Simulation summary

| compound | space group | case | measured | theory | result |
|---|---|---|---|---|---|
| In2GaAl3P6 | P-4m2 | -2% biaxial strain in the (110) plane | - | DFT (PBEsol) | unit-cell parameter a 3.958 Å; unit-cell parameter c 16.47 Å; crystallographic density D_x 3.648 g/cc; average nearest-neighbor distance 2.385 Å; distance from gallium to the closest atom in its first coordination shell 2.371 Å; largest Ga–ligand distance in the first coordination shell 2.371 Å |
| TaSe2 | - | two-dimensional structure | - | DFT (PBE) | unit-cell parameter a 3.502 Å; average nearest-neighbor distance 2.611 Å; geometric thickness (center to center of the outermost atoms) 3.305 Å |
| ordered GaSe0.75S0.25 | #156 | ε_biax = -1.5% in the (0001) plane | - | r2SCAN+D3(BJ) | unit-cell parameter a 3.655 Å; unit-cell parameter c 32.07 Å; crystallographic density D_x 4.905 g/cc; average nearest-neighbor distance 2.408 Å; distance from selenium to the closest atom in its first coordination shell 2.428 Å; largest Se–ligand distance in the first coordination shell 2.429 Å |
| ZrSnO4 | #164 | - | - | PBE+D3(BJ) | unit-cell parameter a 3.246 Å; unit-cell parameter c 9.136 Å; crystallographic density D_x 5.455 g/cc; average nearest-neighbor distance 2.118 Å; distance from tin to the closest atom in its first coordination shell 2.125 Å; largest Sn–ligand distance in the first coordination shell 2.125 Å |
| YNbO4 | #115 | at 8 GPa | YNbO4 (β-fergusonite, C2/c) at ambient pressure: density = 5.57 g/cm³ (calculated from cell) | DFT (PBEsol) | unit-cell parameter a 3.518 Å; unit-cell parameter c 5.242 Å; crystallographic density D_x 6.292 g/cc; average nearest-neighbor distance 2.083 Å; distance from oxygen to the closest atom in its first coordination shell 2.011 Å; largest O–ligand distance in the first coordination shell 2.520 Å |
| PbCd3Se2Te2 | Pm | -1.6% biaxial strain in the (010) plane | - | DFT (PBE) | unit-cell parameter a 7.704 Å; unit-cell parameter b 4.674 Å; unit-cell parameter c 15.53 Å; crystallographic density D_x 5.726 g/cc; average nearest-neighbor distance 2.759 Å; distance from tellurium to the closest atom in its first coordination shell 2.801 Å |
| SnSi4C5 | I-4m2 | - | - | DFT (PBE) | unit-cell parameter a 3.187 Å; unit-cell parameter c 22.70 Å; crystallographic density D_x 4.193 g/cc; average nearest-neighbor distance 1.934 Å |
| MnNiTe2 | #164 | - | - | DFT (PBEsol) | unit-cell parameter a 3.977 Å; unit-cell parameter c 5.568 Å; crystallographic density D_x 8.032 g/cc; average nearest-neighbor distance 2.667 Å |
| Ta2W3MoN6 | #156 | - | - | DFT (PBE) | unit-cell parameter a 3.015 Å; unit-cell parameter c 18.82 Å; crystallographic density D_x 12.26 g/cc; average nearest-neighbor distance 1.983 Å; distance from tungsten to the closest atom in its first coordination shell 1.963 Å; largest W–ligand distance in the first coordination shell 2.103 Å |
| ScYTi2O6 | #155 | at 4.5 GPa | - | DFT (PBEsol) | unit-cell parameter a 5.425 Å; unit-cell parameter c 12.65 Å; crystallographic density D_x 5.030 g/cc; average nearest-neighbor distance 2.003 Å |
| natroxalate (NaCO2) | - | uniaxial strain ∥ [010]: +0.5% | NaCO2 (P21/c): a = 3.479 Å (X-ray diffraction, on the paper's own axes) | DFT (PBEsol) | unit-cell parameter a 3.449 Å; unit-cell parameter b 5.290 Å; unit-cell parameter c 10.42 Å; crystallographic density D_x 2.344 g/cc; average nearest-neighbor distance 1.533 Å; distance from sodium to the closest atom in its first coordination shell 2.336 Å |
| HfZr3O8 | Cmmm | - | - | DFT (PBEsol) | unit-cell parameter a 7.149 Å; unit-cell parameter b 10.11 Å; unit-cell parameter c 3.575 Å; crystallographic density D_x 7.457 g/cc; average nearest-neighbor distance 2.182 Å; distance from zirconium to the closest atom in its first coordination shell 2.187 Å |